Simulation summary

Crystal	Space group	Case	Functional	Result	measured
double perovskite Ba2FeMoO6	Fm-3m	-	GGA-PBE	density of states N(E) averaged over approximately E_F ± 0.2 eV 0.214 states/eV per atom; spin polarization P close to the Fermi level -100 %; largest single-site spin moment (m_max) 3.675 μB	ordered moment 4.1 μB (for Fe, give or take 0.1, at 10 K, by neutron diffraction, on a powder)
CrW₂Ta₂Hf	#12	fixed TiTa₂W₂Cr cell	GGA-PBE	density of states N(E) averaged over approximately E_F ± 0.2 eV 0.452 states/eV per atom	-
Ru₂CeCaO₆	#155	at a pressure of 2 GPa	SCAN	density of states N(E) averaged over approximately E_F ± 0.2 eV 0.458 states/eV per atom; spin polarization P close to the Fermi level -99.88 %; largest single-site spin moment (m_max) 0.894 μB	-
WMo2	Fmmm	+4.5% uniaxial strain along [001]	GGA-PBEsol	density of states N(E) averaged over approximately E_F ± 0.2 eV 0.585 states/eV per atom; mean carrier speed at the Fermi energy 7.287 10⁵ m/s; strain-induced change in total energy 29.38 meV atom⁻¹; uniaxial stress (tension positive) 14.09 GPa	-